First-principles data

PBEsol gives 4H-silicon carbide (+2% biaxial strain in the (11-20) plane) a calculated VBM–CBM gap of 1.9 eV. Experiment gives unstrained SiC (4H, P63mc) a band gap of 3.2 eV (300 K).
HSE03 gives a sheet of Cd2SSe a calculated VBM–CBM gap of 0.9 eV.
PBE predicts that Cd2SnGeO6 [R3] (on the lattice of Zn2SnGeO6) has a calculated VBM–CBM gap of 1.3 eV.
HSE06 predicts that a two-dimensional crystal of HfSnSe2S2 (+1.6% uniaxial strain in its plane, at right angles to a shortest lattice vector) has a calculated VBM–CBM gap of 0.3 eV.
rev-vdW-DF2 predicts that CsGaS2-mC16 [C2/c] (-1% uniaxial strain along [010]) has a calculated VBM–CBM gap of 2.8 eV.
PBE gives cubic Zr4CN3 [Pm-3m, cubic] (+2.4% biaxial strain in the (001) plane) a calculated VBM–CBM gap of 0.0 eV.
HSE06@PBE gives tetragonal BaSrZr2O6 [P4/mmm, tetragonal] a calculated VBM–CBM gap of 5.1 eV.
B3LYP predicts that trigonal InGa3TeSe3 [P3m1, trigonal] (+2% uniaxial strain along [11-20]) (remark: doubtful: the step to a band edge, which was taken from another method's bands, may not hold here) has a calculated VBM–CBM gap of 0.6 eV.
PBE predicts that Ba3Ti2SnO9 [Cmmm] (-3% biaxial strain in the (001) plane) has a calculated VBM–CBM gap of 2.3 eV.
PBE predicts that tetragonal Ga2AlP3 [I-4m2, tetragonal] has a calculated VBM–CBM gap of 1.7 eV.
HSE06@PBE gives wurtzite indium phosphide [P6_3mc, hexagonal] a calculated VBM–CBM gap of 1.4 eV. As measured, InP (P63mc) has a band gap of 1.42 eV (nanostructure, 300 K, photoluminescence).
HSE06 gives hexagonal SnSiO4 [P6_3, hexagonal] a calculated VBM–CBM gap of 4.8 eV.